First-principles data

When MnInO$_3$ in R3m is calculated with CHGNet 0.3.0 (machine-learned potential) (remark: not the ground state), the volume is 12.2 Å³/atom.
We ran rev-vdW-DF2 on Pt$_3$NiS$_4$ in R3m and found that its volume is 17.0 Å³/atom.
We ran rSCAN on B1 InN (ε_[001] = -0.8%, uniaxial) and found that its volume is 12.6 Å³/atom. In experiments on unstrained InN (P63mc), the volume is 15.39 Å³/atom (diffraction).
We ran PBEsol on ordered W$_{0.25}$Mo$_{0.75}$ in Cmmm (ε_[010] = -4.5%, uniaxial) and found that its volume is 15.2 Å³/atom.
We ran r2SCAN on CdZnSi$_2$O$_6$ in R3 ((0001) biaxial strain, ε = +4.5%) and found that its volume is 10.4 Å³/atom.
When ordered Zn$_{0.25}$Cd$_{0.75}$Te in P$\bar{4}$3m (ε_[110] = -1.2%, uniaxial) is calculated with PBE, the volume is 34.8 Å³/atom.
When MnReO5 in Pnma is calculated with PBE+U, the volume is 16.6 Å³/atom.
When Sc$_2$CN in P4/mmm is calculated with PET-MAD-S 1.6 (machine-learned potential), the volume is 12.0 Å³/atom.